Benchmark for Na3WO3N (Pmn21)

Formation energy
- calculated, r2SCAN meta-GGA: -1.786 eV/atom
- calculated, r²SCAN+rVV10: -1.79 eV/atom
- expt.: -1360 kJ/mol, or -1.76 eV/atom (formation enthalpy, high-temperature calorimetry)